Simulation summary

Compound  Space group  System  Functional  Remark  Result  measured
La$_{2}$GeBr$_{2}$  No. 166  two-dimensional crystal, 3 ML  r2SCAN+D3(BJ)  -  cleaving energy 0.21 J m-2  -
SnAlCuO$_{4}$  No. 74  -  DFT (PBEsol)  -  max. atomic spin moment m$_{s}$ 0.103 Bohr magnetons  -
HfTeS  -  sheet  DFT (PBE)  -  IP 5.06 eV  -
orthorhombic platinum silicide  -  Sb$_\text{Si}$, 25% Sb doping  DFT (PBE)  -  lattice parameter a 6.058 Å; b lattice parameter 3.694 Å; c-axis length 6.078 Å; average nearest-neighbor distance at the 8-coordinate dopant site 2.857 Å; volumetric strain based on volume per atom 10.62 %  -
hafnium mononitride(10$\bar{1}$0) surface  No. 194  8.1 Å thick film  PET-MAD-S 1.6 (machine-learned potential)  -  surface formation energy 2.46 J m-2  -
ordered AlTe$_{0.5}$Se$_{0.5}$  No. 186  As$_\text{Se}$, 1-in-8 replacement  HSEsol  doubtful  net magnetic moment of the simulation cell (spin only) 0.500 Bohr magnetons; max. atomic spin moment m$_{s}$ 0.116 Bohr magnetons  -
TiNbRu2  P4/mmm  -  DFT (r2SCAN)  -  V/N 15.0 Å³ per atom  -
AlGaZn(0001) surface  No. 166  20.6 Å thick film  DFT (PBEsol)  -  density of states within about 0.2 eV of the Fermi energy 0.315 states/eV per atom  -
zinc-blende gallium(III) phosphide(110) surface  No. 216  9.7 Å thick film  WC  -  electron affinity 4.31 eV  electron affinity 3.74 eV ((110) face, photoemission ionisation energy less the band gap)
Bi2Sb4Te6Se3  -  sheet  DFT (r2SCAN)  -  IP 5.36 eV  -
InB$_{2}$N$_{3}$  No. 156  Sn$_\text{In}$ (site 2 of 2), 1-in-8 replacement  r2SCAN+D3(BJ)  -  substitution energy E$_{sub}$ 0.74 eV  -
ordered HfSi$_{0.25}$Ge$_{0.75}$O$_{4}$  No. 215  -  DFT (PBE)  -  V/N 25.1 Å³ per atom  -
Bi$_{2}$Sb$_{4}$Se$_{2}$Te$_{7}$  No. 12  -  PET-OMat-S+D3(BJ) (machine-learned potential)  -  arithmetic mean of the Voigt and Reuss shear moduli 16.40 GPa; aggregate Young's modulus Y (VRH) 42.74 GPa  -
C54-titanium disilicide  -  Si$_\text{Ti}$ (q = 0), biaxially strained by -3% in the (010) plane, supercell of 36 atoms, silicon-rich  DFT (PBE)  -  formation energy 2.65 eV  -
TaKRb$_{2}$O$_{8}$  No. 121  v$_\text{Rb}$ (q = 0), 24-atom simulation cell, with respect to the elemental phases  DFT (r2SCAN)  doubtful: it includes the strain energy of another functional's geometry  formation energy 4.58 eV  -
hcp copper(0001) surface  No. 194  14.9 Å thick film  DFT (PBE)  -  electron work function 4.83 eV  Cu (Fm-3m): work function 4.7 eV (photoelectric)
AlFeF$_{5}$(100) surface  No. 71  9.0 Å thick film  DFT (PBE)  -  magnetic moment per atom 0.57 Bohr magnetons per atom  -
ordered AgAlSe$_{0.5}$S$_{1.5}$  No. 5  -  DFT (PBEsol)  -  average nearest-neighbor distance around Se (CN = 4) 2.508 Å; average nearest-neighbor distance around S (CN = 4) 2.389 Å  -
TlBi2  P6/mmm  neutral Bi vacancy, 36-atom cell  PBE+D3(BJ)  -  density of states within about 0.4 eV of the Fermi energy 0.434 states/eV per atom  -
Ca2Au2Pb  P4/mbm  (100) surface, 7.9 Å film  DFT (PBEsol)  doubtful  density of states within about 0.2 eV of the Fermi energy 0.591 states/eV per atom  -
Cu$_{3}$AgCl$_{2}$Br$_{2}$  No. 6  Te$_\text{Br}$ (next to 4 Cu), 25% Te doping  DFT (PBEsol)  doubtful  average nearest-neighbor distance at the 4-coordinate dopant site 2.449 Å  -
Ni$_{4}$WHf  -  (100) surface slab, approximately 8 Å in thickness, {001}-oriented with respect to the parent tetragonal axes  DFT (PBEsol)  -  lattice parameter a 3.122 Å; b lattice parameter 6.361 Å; nearest-neighbor distance averaged over all atoms 2.501 Å; thickness excluding van der Waals radii 6.371 Å  -
MoB4  Immm  neutral Mo vacancy, 40-atom cell, B-rich  revPBE  doubtful: it includes the strain energy of another functional's geometry  formation energy 3.65 eV  -
α-titanium nitride bromide  -  two-dimensional crystal, layer number N = 1  DFT (PBEsol)  -  IP 6.37 eV  -
CuPd$_{2}$Li(110) surface  No. 225  4.2 Å thick film  DFT (PBE)  -  surface formation energy 1.18 J m-2  -
Zn$_{3}$Hg$_{2}$PbSe$_{6}$  No. 8  -  DFT (PBE)  -  electron effective mass 0.26 mₑ  -
CeTh$_{2}$O$_{6}$(001) surface  No. 71  11.7 Å thick film  DFT (PBEsol)  -  theoretical band gap E$_{g}$ 1.79 eV  -
HfTaSe$_{4}$  No. 187  As$_\text{Se}$ (next to 3 Hf), 1-in-16 replacement  PBE+D3(BJ)  -  density of states within about 0.4 eV of the Fermi energy 0.534 states/eV per atom  -
ordered In$_{0.8}$Ga$_{0.2}$Sb  No. 8  -  PET-MAD-S 1.6 (machine-learned potential)  -  frequency of the lowest Γ-point optical mode (negative values denote imaginary frequencies) 42.89 cm⁻¹  -
Hf$_{4}$CN$_{2}$  No. 67  C$_\text{N}$ (q = 0) (site 2 of 2), 28-atom simulation cell, with respect to the elemental phases  PET-MAD-S 1.6 (machine-learned potential)  -  formation energy 1.63 eV  -
PtRu$_{3}$(100) surface  No. 44  6.8 Å thick film  MACE-MPA-0 (machine-learned potential)  -  surface formation energy 2.76 J m-2  -
MoTaW$_{2}$Se$_{8}$  -  two-dimensional crystal  SevenNet-l3i5 (machine-learned potential)  -  ΔE$_{mix}$ vs. isostructural 2D WMoSe$_{4}$ and 2D WTaSe$_{4}$ -3.293 meV per atom  -